We ran r2SCAN on Ca2CdP2 (Cmc21) and found that its energy of formation is -1.1 eV/atom. We ran r2SCAN on CaAg2 (Fd-3m, No. 227) and found that its energy of formation is -0.2 eV/atom. When CaAg2 (Imma) is measured, the formation enthalpy is -72 kJ/mol, or -0.25 eV per atom (by solution calorimetry). We ran PBEsol on Ba2GaSi3 (P-6m2, No. 187) and found that its energy of formation is -0.5 eV/atom. When ScAlSe3 (C2/m, No. 12) is calculated with rev-vdW-DF2, the energy of formation is -1.3 eV/atom.